NaBaP (P63/mmc, No. 194) by r2SCAN+rVV10 => density 3.77 g/cm³, cohesive energy 3.24 eV/atom
Bi2MgSe4 (I-4m2, No. 119) by HSE06 => calculated least direct gap 0.84 eV
BaGe2Te2F2 (R3m, No. 160) by r2SCAN+rVV10 => net moment 0.00 μB per atom
CsCd4As3 (P-43m, No. 215) by r2SCAN => volume 33.2 Å³ per atom [lab value: CsCd4As3 (P4/mmm): volume 27.29 Å³/atom (200 K, diffraction)]
ZnGa2P4 (P21/c, No. 14) by r2SCAN => density 3.90 g/cm³, cohesive energy 3.37 eV/atom
CsScGeCl6 (F-43m) by HSE06 => calculated band gap 4.16 eV
MoB2O6 (Cm) by r2SCAN+rVV10 => energy of formation -2.28 eV per atom
BaTl6Bi (Fm-3m, No. 225) by r2SCAN+rVV10 => energy of formation -0.13 eV per atom
Rb2Na2ZnP2 (R-3m, No. 166) by r2SCAN => net moment 0.00 μB per atom
BaAuSnSb (Cmcm, No. 63) by r2SCAN+rVV10 => density 8.17 g/cm³, cohesive energy 3.83 eV/atom, states at Fermi level 0.369 per eV per atom
PbFCl-type ZrOS by DD-r2SCANH with spin-orbit coupling => calculated band gap 1.72 eV
KLi3Se2 (C2/m, No. 12) by PBEsol => density 2.77 g/cm³
brucite-type Zn(OH)2 by HSE06 => calculated band gap 4.38 eV
BeP2O6 (I-42m, No. 121) by r2SCAN, of the electrons alone, at long wavelengths => birefringence 0.014, refractive index 1.435
Lu2B (P-3m1) by r2SCAN => density 10.21 g/cm³, energy above competing phases 68 meV/atom, cohesive energy 5.27 eV/atom, states at Fermi level 0.58 per eV per atom
CaCeSi4 (P6/mmm) by PBEsol => phonon-limited resistivity at 300 K along the best direction 23.67 μΩ cm, ratio of the highest to the lowest resistivity by direction 2.97, phonon-limited resistivity at 77 K by Ziman's formula 4.27 μΩ cm, rise of the phonon-limited resistivity with temperature at 300 K 0.38 % per K, Drude lifetime of the electrons at 300 K 13.9 fs, plasma energy in PBEsol 3.40 eV
SrMgHg2 (Fm-3m, No. 225) by r2SCAN => volume 26.0 Å³ per atom
olivine-type Ca2SiSe4 by r2SCAN+rVV10 with independent particles and HSE06's gap, at 589 nm => birefringence at 589 nm, if that lies below the direct gap 0.059, refractive index at 589 nm, if that lies below the direct gap 2.30
TaNb3 (Fm-3m, No. 225) by linear response in PBEsol => electron-phonon coupling λ 1.17
pyrostilpnite (Ag3SbS3) by r2SCAN => energy of formation -0.22 eV per atom [lab value: Ag3SbS3 (R3c): formation enthalpy -141 kJ/mol, or -0.209 eV per atom (at 298 K, by electromotive force measurements)]
LiBiS2 (C2/m, No. 12) by r2SCAN+rVV10 => energy of formation -0.86 eV per atom
Li3Pt2Bi2 (I-42d) by r2SCAN+rVV10 => net moment 0.00 μB per atom
LaTh2 (P4/nmm, No. 129) by r2SCAN => net moment 0.00 μB per atom
PdAu2Al6 (Immm, No. 71) by r2SCAN => ratio of the second-greatest to the greatest of the three principal plasma energies 0.97